Simulation summary

| Compound | Space group | observed | Method | Remark | Theoretical bandgap [eV] |
|---|---|---|---|---|---|
| MgTiGe3O9 | No. 148 | - | DD-r2SCANH with spin-orbit coupling | - | 4.85 |
| LiBiO3 | No. 52 | LiBiO3 (Pccn): optical gap = 1.8 eV (diffuse reflectance) | HSE06 | - | 2.28 |
| CdI | No. 164 | - | DD-RSH-CAM with spin-orbit coupling | - | 3.09 |
| BaAl2O(BO3)2 | No. 155 | optical gap = 6.19 eV | HSE06 | - | 6.39 |
| NaB5C | No. 99 | - | r²SCAN | - | 1.41 |
| Rb8Al8O15(O2) | P1 | - | HSE06 | - | 5.58 |
| ScHf6N9 | No. 162 | - | r²SCAN | - | 1.73 |
| VWMn2Fe2AlSi | P-4m2 | - | HSE06 | - | 0.26 |
| Pb4ZnBeSi4O14 | No. 81 | - | DD-r2SCANH with spin-orbit coupling | - | 5.09 |
| NaInS2 | R-3m | band gap = 2.3 eV | r2SCAN+rVV10 | - | 2.29 |
| Ba5Ag2(TeO6)(PO4)2 | R-3m | - | r²SCAN | - | 2.40 |
| MnGa15As15Se | No. 160 | - | HSE06 | - | 1.29 |
| MgB2O4 | P21 | - | HSE06 | - | 8.33 |
| PbSn3Te4 | Pm-3m | - | HSE06 | without spin-orbit coupling | 0.24 |
| Ca3Zn2Ta2SiO12 | I41/acd | - | HSE06 | - | 5.25 |
| ZnGa4As4Te | No. 82 | - | r²SCAN | - | 0.97 |
| ordered Ba3.5Sr0.5Pb3TiO12 | No. 146 | - | HSE06 | - | 1.91 |
| PbBi2O4 | No. 27 | - | HSE06 | - | 2.49 |
| Li2PtS2 | Cmc21 | - | HSE06 | - | 2.00 |
| La8Bi7O28(AsO4) | P2 | - | HSE06 | - | 2.59 |
| Sr3Yb2As3 | No. 193 | - | HSE06 | - | 0.10 |
| Ca9Sc2O12 | No. 12 | - | HSE06 | - | 5.28 |
| La2TiN3 | No. 15 | - | r²SCAN | - | 0.00 |
| Mg3Ge3V2O12 | I212121 | - | r2SCAN+U | - | 1.51 |